{"compound": "Cu2GaFeS4", "space_group": "C2", "method": "DFT-r2SCAN", "atomic volume [Å3/atom]": 18}
{"compound": "tetragonal calcium hydride iodide", "space_group": "P4/nmm", "measured": "volume 24.70 Å³/atom (diffraction)", "method": "rev-vdW-DF2", "atomic volume [Å3/atom]": 23}
{"compound": "Mg2GeSi2O8", "space_group": "C2/m", "method": "MACE-MPA-0 (machine-learned potential)", "atomic volume [Å3/atom]": 11}
{"compound": "rhombohedral O₁₂Sb₆Te", "space_group": "R3̄", "method": "r²SCAN+D3(BJ)", "atomic volume [Å3/atom]": 16}
{"compound": "orthorhombic Ag₂CdGeS₄", "space_group": "Pmn2₁", "method": "DFT-PBEsol", "atomic volume [Å3/atom]": 22}
{"compound": "monoclinic AsIn₃NSb", "space_group": "Cm", "method": "DFT-r2SCAN", "atomic volume [Å3/atom]": 26}
{"compound": "IrSbTe", "space_group": "Pca21", "method": "DFT-r2SCAN", "atomic volume [Å3/atom]": 22}
{"compound": "orthorhombic lithium orthogermanate", "space_group": "Cmcm", "measured": "volume 9.60 Å³/atom (diffraction)", "method": "MACE-MPA-0 (machine-learned potential)", "atomic volume [Å3/atom]": 10}
{"compound": "tetragonal Ga₄MnRu₅", "space_group": "P4/mmm", "method": "DFT-r2SCAN", "atomic volume [Å3/atom]": 13}
{"compound": "monoclinic Cl₂FRb", "space_group": "Cm", "method": "PET-MAD-S 1.6 (machine-learned potential)", "atomic volume [Å3/atom]": 31}
{"compound": "cubic CuPtScSn", "space_group": "F4̄3m", "method": "PET-OMat-S (machine-learned potential)", "atomic volume [Å3/atom]": 17}
{"compound": "Ru4Ta3NbC6", "space_group": "P1", "method": "DFT-HSE06", "atomic volume [Å3/atom]": 12}
{"compound": "AgAl", "space_group": "Pm-3m", "measured": "AgAl (R-3m): volume 17.18 Å³/atom (diffraction)", "method": "DFT (LDA)", "atomic volume [Å3/atom]": 16}
{"compound": "tetragonal FeIr₂Rh", "space_group": "I4/mmm", "method": "PET-OMat-S (machine-learned potential)", "atomic volume [Å3/atom]": 13}
{"compound": "orthorhombic AlAs₃Ga₂InSb", "space_group": "Pmm2", "method": "PET-OMat-S (machine-learned potential)", "atomic volume [Å3/atom]": 27}
{"compound": "monoclinic lithium gallium sulfide", "space_group": "Cm", "measured": "LiGaS2 (Pna21): volume 20.01 Å³/atom (diffraction)", "method": "DFT (LDA)", "atomic volume [Å3/atom]": 17}
{"compound": "tetragonal NiTi₂", "space_group": "I4/mmm", "measured": "NiTi2 (Fd-3m): volume 14.94 Å³/atom (diffraction)", "method": "MACE-MPA-0 (machine-learned potential)", "atomic volume [Å3/atom]": 15}
{"compound": "tetragonal SSeTe₂Zn₄", "space_group": "I4̄", "method": "SG4", "atomic volume [Å3/atom]": 24}
{"compound": "monoclinic S₂Sb₆Te₇", "space_group": "C2/m", "method": "DFT-r2SCAN", "atomic volume [Å3/atom]": 33}
{"compound": "cubic Au₁₆PdPt₃U₄", "space_group": "P4̄3m", "method": "DFT-PBEsol", "atomic volume [Å3/atom]": 18}
{"compound": "Li2Cu2In8As3PS8", "space_group": "Pm", "method": "PET-OMat-S (machine-learned potential)", "atomic volume [Å3/atom]": 24}
{"compound": "monoclinic Cd₂Cs₂OSe₂", "space_group": "C2/m", "method": "r²SCAN+D4", "atomic volume [Å3/atom]": 29}
{"compound": "orthorhombic Mo₄Nb₃Ta₃W₄", "space_group": "Cmmm", "method": "PET-MAD-S 1.6 (machine-learned potential)", "atomic volume [Å3/atom]": 17}
{"compound": "RbKMg2Sb2", "space_group": "P4mm", "method": "WC", "atomic volume [Å3/atom]": 33}
{"compound": "TaNb2Si6", "space_group": "C222", "method": "DFT-HSE06", "atomic volume [Å3/atom]": 14}
{"compound": "ZrCoBi", "space_group": "F-43m", "method": "HISS", "atomic volume [Å3/atom]": 19}
{"compound": "orthorhombic FePd₂Se₂", "space_group": "Ibam", "method": "DFT-PBEsol", "atomic volume [Å3/atom]": 15}
{"compound": "monoclinic BiSb₂ScSe₆", "space_group": "Cm", "method": "MACE-MPA-0+D3(BJ) (machine-learned potential)", "atomic volume [Å3/atom]": 26}
{"compound": "Ba3CaMg4P4H4", "space_group": "I4mm", "method": "PET-OMat-S (machine-learned potential)", "atomic volume [Å3/atom]": 21}
{"compound": "tetragonal FePd₄Pt₄", "space_group": "I4/mmm", "method": "EAM (force field)", "atomic volume [Å3/atom]": 14}
{"compound": "orthorhombic Cl₆KMn₂Rb", "space_group": "Cmmm", "method": "DFT-r2SCAN", "atomic volume [Å3/atom]": 25}
{"compound": "orthorhombic BCInV₅", "space_group": "Imm2", "method": "DFT-PBEsol", "atomic volume [Å3/atom]": 12}